{"compound": "TiNbCN", "space_group": "P4/mmm", "method": "PBEsol", "a-axis lattice constant [Å]": 3.075, "lattice constant c [Å]": 4.327, "calculated density [g/cm^3]": 6.769, "mean nearest-neighbour distance [Å]": 2.163, "smallest interatomic separation [Å]": 2.163}
{"compound": "ordered SnSSe0.5Te0.5", "space_group": "P3m1", "system": "Al_Sn center (next to 3 S and 3 Se), site fraction 1/8", "method": "vdW-DF-C09", "electronic DOS in a window of about ±0.4 eV centered on the Fermi energy [states/eV per atom]": 0.301}
{"compound": "ordered In0.5Ga0.5Sb(010) surface", "space_group": "Cm", "system": "5.7-Å-thick slab", "method": "LDA", "remark": "doubtful: it includes the strain energy of another functional's geometry", "E_surf [J m-2]": 0.34}
{"compound": "AuInTe2", "space_group": "P3m1", "system": "Zr_In center, site fraction 1/9", "method": "vdW-DF2", "electronic DOS in a window of about ±0.4 eV centered on the Fermi energy [states/eV per atom]": 0.289}
{"compound": "lonsdaleite (C)", "space_group": "P63/mmc", "system": "(0001) face, H-passivated thin film, t = 10.4 Å", "method": "PBEsol", "distance between the slab's top and bottom atomic planes, not counting H [Å]": 8.809, "shortest distance between non-H atoms [Å]": 1.526}
{"compound": "4H-SiC", "space_group": "P63mc", "observed": "formation enthalpy -66.6 kJ/mol, or -0.345 eV/atom (4H)", "method": "PBEsol", "heat of formation [eV per atom]": -0.27}
{"compound": "MoN", "space_group": "P63/mmc", "system": "neutral Va_Mo center (site 2 of 2), 32-atom simulation cell, N-rich chemical potentials", "method": "revPBE", "remark": "doubtful: it includes the strain energy of another functional's geometry", "defect formation enthalpy ΔHf [eV]": -1.15}
{"compound": "NbSe2", "space_group": "P63/mmc", "system": "sheet, 3-layer stack", "method": "PBE+D3(BJ)", "mean nearest-neighbour distance [Å]": 2.592, "thickness t measured between outermost atomic centres [Å]": 15.62, "mean interlayer spacing ⟨d⟩ [Å]": 6.117}
{"compound": "ordered Mg0.75Hg0.25F2", "space_group": "P2/m", "method": "SevenNet-l3i5 (machine-learned potential)", "atomic volume [Å3/atom]": 12.7}
{"compound": "ordered PdTe0.5SeS0.5", "system": "sheet", "method": "PBE", "heat of formation [eV per atom]": -0.25}
{"compound": "Cu(001) surface", "system": "8.9-Å-thick slab", "method": "PBEsol", "mean nearest-neighbour distance [Å]": 2.500, "film thickness measured between the outermost atomic centers [Å]": 7.077, "smallest interatomic separation [Å]": 2.493}
{"compound": "ordered MoS0.25Se1.75", "space_group": "Cm", "system": "neutral Va_Mo center (site 4 of 4), 24-atom supercell", "method": "PBE+D3(BJ)", "average outward displacement of the defect's nearest neighbors [Å]": -0.014, "greatest distance moved by any host atom [Å]": 0.504}
{"compound": "wurtzite CuH(10-10) surface", "system": "4.9-Å-thick slab", "method": "PBEsol", "electron work function [eV]": 4.22}
{"compound": "WS2", "space_group": "P63/mmc", "system": "sheet, 3-layer stack", "observed": "WS2 (R3m): electron affinity 3.62 eV (film, 1 layer, inverse photoemission with UPS)", "method": "PBE", "electron affinity χ [eV]": 4.01}
{"compound": "NiSiAs", "space_group": "F-43m", "method": "LDA", "remark": "doubtful: the cell is unstable against strain in DFT", "c11 [GPa]": 183.7, "c12 [GPa]": 123.1, "c44 [GPa]": -21.15}
{"compound": "YNbO4", "space_group": "I-4m2", "observed": "YNbO4 (C2/c): volume 12.36 Å³/atom (diffraction)", "method": "PBEsol", "atomic volume [Å3/atom]": 14.5}